DFT results

Task: estimate the r²SCAN result for ordered In₀.₅Ga₀.₅Se [No. 23] (+2.4% biaxial strain in the (001) plane).
Answer: computed minimum direct energy gap 0.362 eV

Q: What does r²SCAN give for ordered Ga₀.₂₅Al₀.₇₅N [No. 6] (+0.75% biaxial strain in the (001) plane)?
A: The computed minimum direct energy gap is 4.149 eV.
In experiments on Ga0.25Al0.75N (alloy, P63mc), the band gap is 5.2 eV (film, doped, 295 K, photoluminescence).

Task: estimate the GW (G₀W₀@LDA) result for ordered In₀.₅Ga₀.₅N [No. 156] (-1.5% biaxial strain in the (11-20) plane).
Answer: computed minimum direct energy gap 0.886 eV
In experiments on In0.5Ga0.5N (alloy, wurtzite, P63mc), the band gap is 1.75 eV (film, 295 K, optical absorption).

Q: What does PBEsol+D3 give for BeO [P42/mnm] (-1% biaxial strain in the (001) plane)?
A: The computed minimum direct energy gap is 7.238 eV.
When unstrained BeO (wurtzite, P63mc) is measured, the band gap is 10.6 eV.